Computed values

PBEsol run on AlYN₂ (space group P3m1, no. 156) finished: volume = 14 Å³/atom
GFN1-xTB (tight binding) run on SnSi3Ge4 (space group Amm2), -1% biaxial strain in the (001) plane (remark: without LO-TO splitting) finished: highest-frequency Γ mode without LO–TO splitting = 344 cm⁻¹
PBE+SOC run on rock-salt yttrium(III) phosphide (space group Fm3̄m, no. 225) finished: average DOS within approximately ±0.2 eV of the Fermi level = 0.105 states/eV per atom
RPBE run on NaTlI₂ (space group P4/mmm, no. 123) finished: computed energy band gap = 2.4 eV
PBE0@PBE run on indium pyrosilicate (In₂Si₂O₇) (space group C2/m, no. 12), fixed In₂Ge₂O₇ cell finished: computed energy band gap = 4.4 eV
PBEsol run on NbO2 (space group I41/a), -1.5% biaxial strain in the (001) plane (remark: doubtful: the gap is so narrow that the bands may be inverted) finished: electron effective mass = 0.36 m_0
PBE+D3(BJ) run on TaSTe (space group P6̄m2, no. 187), fixed ReSTe cell finished: computed energy band gap = 0.0 eV
PBE+rVV10L run on lanthanum iron oxide (LaFeO₃) (space group R3̄c, no. 167), initialized in the R3c phase (remark: doubtful: it includes the strain energy of another functional's geometry) finished: heat of formation = -2.5 eV per atom; vs expt.: LaFeO3 (Pnma): formation enthalpy -1351 kJ/mol, or -2.801 eV/atom (compiled experimental thermochemistry)
BLYP run on Na2PdC2 (space group P-3m1), at 10 GPa finished: computed energy band gap = 0.7 eV; vs expt.: Na2PdC2 (P-3m1) at ambient pressure: smallest direct gap 2.09 eV (powder, diffuse reflectance)
r2SCAN run on triclinic cupric tungstate finished: heat of formation = -1.8 eV per atom; vs expt.: formation enthalpy -1105 kJ/mol (298 K)
PBE run on TiSiC₂ (space group P6₃mc, no. 186), +1.5% (0001) biaxial strain finished: volume = 12 Å³/atom
optB88-vdW run on manganese monotelluride (MnTe) (space group P6₃/mmc, no. 194) (remark: doubtful: it relaxed to a cell whose proportions differ from the given one's by over 8%; without LO-TO splitting) finished: highest-frequency Γ mode without LO–TO splitting = 163 cm⁻¹; vs expt.: MnTe (F-43m): highest zone-centre phonon 190 cm⁻¹ (film, 17 K, Raman scattering)
WC run on AlCoTi₄N₂ (space group P6̄m2, no. 187), -3% axial strain in the [0001] direction finished: volume = 12 Å³/atom
LDA run on PbSiAs₂ (space group R3m, no. 160) (remark: doubtful: the cell is unstable against strain in DFT) finished: C11 = 74.86 GPa, C12 = 20.64 GPa, C13 = 5.32 GPa, C33 = 31.37 GPa, C44 = -5.50 GPa
SCAN run on AlBN₂ (space group R3m, no. 160), -0.5% axial strain in the [0001] direction (remark: doubtful) finished: direction-averaged hole mass mh (harmonic mean) = 0.675 m_0
HSE06@PBE run on rock-salt boron nitride finished: computed energy band gap = 2.2 eV; vs expt.: BN (hexagonal (α-BN), P63/mmc): band gap 6.0 eV (approximate)
AM05 run on TaHfC₂ (space group P4/mmm, no. 123) finished: frequency of the lowest Γ-point optical mode (negative values denote imaginary frequencies) = 163.1 cm⁻¹
GLLB-SC run on germanium carbide (GeC) (space group R3̄m, no. 166), P = 4.5 GPa finished: electron effective mass = 0.33 m_0
PBE run on wurtzite magnesium telluride, under biaxial strain of +1% in the (0001) plane, other dimensions fixed finished: frequency of the lowest Γ-point optical mode (negative values denote imaginary frequencies) = 40.93 cm⁻¹, mean electronic dielectric constant ε∞ = 5.538, zero-frequency electronic refractive index (directional average) = 2.353, optical anisotropy Δn (ne − no) = 0.023
AM05 run on zinc-blende NiO (space group F-43m) finished: net spin moment = 0.9 μB per atom
r2SCAN run on RuAl2 (space group P-3m1) finished: average DOS within approximately ±0.2 eV of the Fermi level = 0.511 states/eV per atom, average Fermi velocity = 5.887 10⁵ m/s
vdW-DF-cx run on Ge₂SnTiO₆ (space group P4/mmm, no. 123) finished: direction-averaged hole mass mh (harmonic mean) = 1.387 m_0
PBE run on ordered Cd₀.₅Zn₀.₅SnO₃ (space group R3, no. 146), 23% unlike-species pairs, R3 ordering finished: volume = 13 Å³/atom
r2SCAN+SOC run on ordered Cd₀.₅Hg₀.₅S₀.₅Te₀.₅ (space group P3m1, no. 156), +1% uniaxial deformation along [0001], cell otherwise fixed finished: computed energy band gap = 0.0 eV